Simulation summary

formula; symmetry; case; theory; calculated band gap Eg [eV]; experiment
Ti2WCu6; P6/mmm, hexagonal; at 4.5 GPa; r²SCAN; 0.00; -
C2H6Zn; P2_1/c, monoclinic; -; HSE06; 5.48; -
ordered Hf0.25Zr0.75O2; I-42m, tetragonal; +1.5% biaxial strain in the (100) plane, other dimensions held; DD-RSH-CAM; 6.72; -
Bi2OS2; P4/nmm, tetragonal; -1.5% biaxial strain in the (001) plane; HSE06+D3; 1.32; unstrained Bi2OS2 (tetragonal layered, CeOBiS2 type, P4/nmm): band gap 0.99 eV (powder, diffuse reflectance)
AgGaSeSO8; C2/m, monoclinic; C2/m order with 100% unlike pairs; LDA; 1.66; -
LiSc2BiO6; R3, rhombohedral; R3 order with 100% unlike pairs; PBE0; 4.47; -
Ti2Mo5; I4/mmm; -; r²SCAN; 0.00; -
Al5P2AsSb2; Cm, monoclinic; -; r²SCAN; 1.39; -
InGaSbAs; Pmm2, orthorhombic; -; LDA (VWN); 0.00; -
SmNiRuGe2; I-4m2, tetragonal; at 4.5 GPa; HSE06; 0.00; -
Ag2SnCl6; R-3, rhombohedral; -; HSE06+D3(BJ); 3.27; -
cobalt; Fm-3m, cubic; -3% uniaxial strain along [001], other dimensions held; HSE06; 0.00; unstrained Co (A1, Fm-3m): band gap 0 eV (metallic, no gap)